PBE+D3(BJ) run on W₃SnSe₅Te₃ (space group Pm, No. 6), uniaxial strain ∥ [010]: -1.5% finished: density of electronic states g(E) within roughly 0.4 eV on either side of the Fermi level = 0.289 states/eV per atom, ΔE vs. the undeformed cell = 1.951 meV atom⁻¹, applied uniaxial stress (σ > 0 for tension) = -1.948 GPa
SevenNet-l3i5 (machine-learned potential) run on BaNbO3 (space group P63/mmc) finished: volume per atom = 15.1 Å³/atom [measured: BaNbO3 (Pm-3m): volume = 13.18 Å³/atom (diffraction)]
HSE06 hybrid DFT run on KLaNBr (space group R3m), -0.8% biaxial strain in the (11-20) plane finished: calculated band-gap energy = 3.21 eV
r²SCAN+D4 run on In₃GaP₄ (space group R3m, No. 160) finished: calculated lowest direct bandgap = 0.897 eV [measured: In0.75Ga0.25P (P63mc): band gap = 1.6 eV (nanostructure, 10 K, photoluminescence assigned to band-to-band emission)]
DFT (PBE) run on Al (aluminum) (space group Fm-3m, No. 225) finished: volume per atom = 16.5 Å³/atom [measured: volume = 16.60 Å³/atom (diffraction)]
PET-OMat-S (machine-learned potential) run on Al₂Cu (space group P4/mmm, No. 123) finished: formation energy from the elements = -0.04 eV atom⁻¹ [measured: Al2Cu (I4/mcm): formation enthalpy = -9.75 kcal/mol (298 K)]
DFT (PBE) run on Li2PbPSb (space group P4mm) (remark: doubtful: it includes the strain energy of another functional's geometry) finished: formation energy from the elements = -0.15 eV atom⁻¹
DFT (PBE) run on Ti₃Co₂Ni₂Si₅ (space group Pmm2, No. 25), biaxial ε∥ = +3%, (001) plane finished: distance from Ti to its farthest first-shell neighbor = 2.966 Å, lattice strain perpendicular to the (001) planes = -2.729 %
r2SCAN meta-GGA run on PtNi₂ (space group Immm, No. 71), uniaxial strain ∥ [100]: -3% finished: magnetic moment per atom = 0.64 Bohr magnetons per atom
DFT (PBE) run on NiCoPtAl₃ (space group P4mm, No. 99) finished: calculated density = 8.503 g cm⁻³, mean nearest-neighbour distance = 2.523 Å, cell length a = 2.873 Å, cell length c = 9.316 Å, ⟨d⟩ from the Ni site to its 14 NNs = 2.693 Å
DFT (PBEsol) run on TiSiO₄ (titanium orthosilicate) (space group P2/c, No. 13), pressurized to 8 GPa finished: volume per atom = 9.5 Å³/atom
MS2 run on Mo₄Se₇S, two-dimensional crystal, biaxially strained in plane by +2% finished: reciprocal of the direction-averaged inverse hole effective mass = 0.570 mₑ
PET-OMAD-S (machine-learned potential) run on WMo₇N₈ (space group P3m1, No. 156), ε_biax = -4.5% in the (0001) plane, all other strains zero finished: ΔE vs. the undeformed cell = 101.8 meV atom⁻¹, direction-averaged in-plane stress σip (positive for tension) = -40.81 GPa
r2SCAN meta-GGA run on Na₂Cu₂TeO₆ (space group C2/m, No. 12), uniaxial strain ∥ [001]: +1.5% finished: maximum site-projected spin moment = 0.649 μB
DFT (PBE) run on W₅MoN₆ (space group P-6m2, No. 187), pressurized to 5 GPa finished: cell length a = 2.856 Å, cell length c = 17.36 Å, calculated density = 14.88 g cm⁻³, mean nearest-neighbour distance = 2.182 Å, shortest W nearest-neighbour distance = 2.152 Å, distance from W to its farthest first-shell neighbor = 2.203 Å
r²SCAN+D3(BJ) run on Ga₆Al₂TeSe₇ (space group P3m1, No. 156), pressurized to 2 GPa finished: cell length a = 3.751 Å, cell length c = 31.38 Å, calculated density = 5.006 g cm⁻³, mean nearest-neighbour distance = 2.443 Å, shortest Se nearest-neighbour distance = 2.431 Å, distance from Se to its farthest first-shell neighbor = 2.457 Å
PBE+D3(BJ) run on In₂PBr (space group R3m, No. 160) finished: cell length a = 4.204 Å, cell length c = 25.21 Å, calculated density = 4.396 g cm⁻³, mean nearest-neighbour distance = 2.713 Å
DFT (PBE) run on LaCeH₆ (space group R-3m, No. 166), biaxial ε∥ = -3.6%, (11-20) plane finished: magnetic moment per atom = 0.12 Bohr magnetons per atom
rev-vdW-DF2 run on CoNiSi4 (space group R-3m), +1.5% uniaxial strain along [0001] finished: volume per atom = 13.0 Å³/atom
r2SCAN meta-GGA run on LiIrF6 (space group R-3) finished: density of electronic states g(E) within roughly 0.2 eV on either side of the Fermi level = 0.826 states/eV per atom, spin polarization P close to the Fermi level = -100 %, maximum site-projected spin moment = 1.285 μB
MACE-MPA-0 (machine-learned potential) run on CdZnSiO₄ (space group Imma, No. 74) finished: volume per atom = 11.2 Å³/atom
DFT (PBEsol) run on AgCu₂Al (space group Imm2, No. 44), uniaxial ε_[001] = -2.4%, ε⊥ = 0 finished: mean nearest-neighbour distance = 2.596 Å, shortest Ag nearest-neighbour distance = 2.636 Å, distance from Ag to its farthest first-shell neighbor = 2.778 Å
PBE+D3 run on In₂GaAlSb₄ (space group P1, No. 1) finished: calculated band-gap energy = 0.00 eV
r2SCAN meta-GGA run on Sc₂InAlN₄ (space group P2/m, No. 10) finished: calculated band-gap energy = 1.83 eV
DFT-LDA run on InBP₂ (space group R3m, No. 160) finished: formation energy from the elements = 0.13 eV atom⁻¹
revPBE run on CoPtCu (space group P3m1, No. 156) finished: density of electronic states g(E) within roughly 0.2 eV on either side of the Fermi level = 0.907 states/eV per atom, ⟨vF⟩ = 3.757 10⁵ m/s, spin polarization P close to the Fermi level = -62.50 %, maximum site-projected spin moment = 1.805 μB
WC run on Sn2CGe (space group P-4m2) finished: density of electronic states g(E) within roughly 0.2 eV on either side of the Fermi level = 0.112 states/eV per atom
DFT-LDA run on CaTaNb₂O₆ (space group Amm2, No. 38), lattice parameters set to BaTaNb₂O₆ values finished: mean nearest-neighbour distance = 2.023 Å, ⟨d⟩ from the Ca site to its 10 NNs = 2.651 Å
DFT (PBEsol) run on Cd₂ZnSeTe₂ (space group Imm2, No. 44), biaxial ε∥ = +1%, (100) plane finished: volume per atom = 30.4 Å³/atom
r2SCAN meta-GGA run on SnO₂ (tin dioxide) (space group P6₂22, No. 180) finished: calculated lowest direct bandgap = 2.671 eV [measured: SnO2 (tetragonal, P42/mnm): band gap = 3.6 eV]
DFT (PBE) run on Zr2AlC MAX phase (space group P63/mmc), at 3 GPa finished: density of electronic states g(E) within roughly 0.2 eV on either side of the Fermi level = 0.340 states/eV per atom
rVV10 run on Ta₂VC₃ (space group Immm, No. 71) finished: density of electronic states g(E) within roughly 0.2 eV on either side of the Fermi level = 0.433 states/eV per atom